Computed values

At the r2SCAN+U level, HgFe<sub>2</sub>NbO<sub>6</sub> (P-1, triclinic) shows a calculated min. direct gap of 2.46 eV.
At the DFT-HSE06 level, CsGeIBr<sub>2</sub> (P4bm, tetragonal) shows a calculated min. direct gap of 0.84 eV.
According to DFT-HSE06, CdCl2-type CdBr<sub>2</sub> has a calculated min. direct gap of 4.19 eV. Experimentally, it has a band gap of 4.47 eV.
At the DFT-PBEsol level, double perovskite Cs<sub>2</sub>NaInF<sub>6</sub> shows a calculated min. direct gap of 5.56 eV.
According to DFT-HSE06, Lu<sub>3</sub>TaO<sub>4</sub>N<sub>2</sub> (P1, triclinic) has a calculated min. direct gap of 4.44 eV.
At the r2SCAN+rVV10 level, inverse spinel CuFe<sub>2</sub>O<sub>4</sub> (Imma, orthorhombic) shows a calculated min. direct gap of 0.58 eV.
According to DFT-PBEsol, Sr<sub>2</sub>CuF<sub>6</sub> (P2<sub>1</sub>, monoclinic) has a calculated min. direct gap of 1.24 eV.
According to r2SCANh, Ba<sub>2</sub>SiS<sub>4</sub> (Pnma, orthorhombic) has a calculated min. direct gap of 4.17 eV, a density of 3.86 g/cm^3 and a ΔE vs. competing phases of 8 meV atom⁻¹. Experimentally, it has a density of 3.936 g/cm³ (orthorhombic, single crystal, X-ray density).
At the HSEsol level, CuAl<sub>2</sub>PN<sub>4</sub> (I-42m, tetragonal) shows a calculated min. direct gap of 4.06 eV and a density of 4.34 g/cm^3.
According to DFT-r2SCAN, TlSbF<sub>6</sub> (R-3, rhombohedral) has a calculated min. direct gap of 5.15 eV.
At the DFT-HSE06 level, BaSrSbH (Cmcm, orthorhombic) shows a calculated min. direct gap of 1.15 eV and a density of 4.51 g/cm^3.
According to DFT-HSE06, TiSbI<sub>3</sub>Br<sub>4</sub> (P6<sub>3</sub>mc, hexagonal) has a calculated min. direct gap of 2.39 eV.
According to DFT-HSE06, Ca<sub>2</sub>CdSb<sub>2</sub> (Pnma, orthorhombic) has a calculated min. direct gap of 0.79 eV.
According to DFT-HSE06, MgZrF<sub>6</sub> (P4<sub>2</sub>/mcm, tetragonal) has a calculated min. direct gap of 8.55 eV.
According to DFT-HSE06, Rb5AuSn4 (P-1) has a calculated min. direct gap of 1.34 eV.
According to HSEsol, K<sub>2</sub>NaRhCl<sub>6</sub> (P-3m1, trigonal) has a calculated min. direct gap of 3.60 eV, a density of 2.53 g/cm^3 and a ΔE vs. competing phases of 1 meV atom⁻¹.
At the DFT-HSE06 level, Pd2OCl2 (I41/amd) shows a calculated min. direct gap of 2.76 eV.
At the r2SCAN+rVV10 level, H<sub>2</sub>O (I4<sub>1</sub>/amd, tetragonal) (no spin) shows a calculated min. direct gap of 6.44 eV. In the lab, H2O (ice, P63/mmc) shows an optical gap of 7.4 eV (ultraviolet absorption edge).
According to r2SCANh, TiVF<sub>8</sub> (P4/mmm, tetragonal) has a calculated min. direct gap of 2.92 eV and a density of 3.40 g/cm^3.
According to DFT-HSE06, Li<sub>2</sub>Sr<sub>3</sub>CuP<sub>3</sub> (P-62m, hexagonal) has a calculated min. direct gap of 1.28 eV.
According to r2SCAN+U, MgFeO<sub>2</sub> (I4<sub>1</sub>/a, tetragonal) has a calculated min. direct gap of 2.20 eV.
At the DFT-HSE06 level, Cu<sub>2</sub>GeS<sub>3</sub> (P3<sub>1</sub>, trigonal) shows a calculated min. direct gap of 1.06 eV. In experiments on Cu2GeS3 (Cc), the band gap is 1.59 eV (exciton photoluminescence).
According to DFT-HSE06, Fe3VO6 (Pna21) has a calculated min. direct gap of 1.96 eV and a density of 4.93 g/cm^3.
According to DFT-HSE06, Lu<sub>4</sub>Ag<sub>3</sub>F<sub>15</sub> (P-6, hexagonal) has a calculated min. direct gap of 4.76 eV, a density of 7.70 g/cm^3 and a ΔE vs. competing phases of 23 meV atom⁻¹.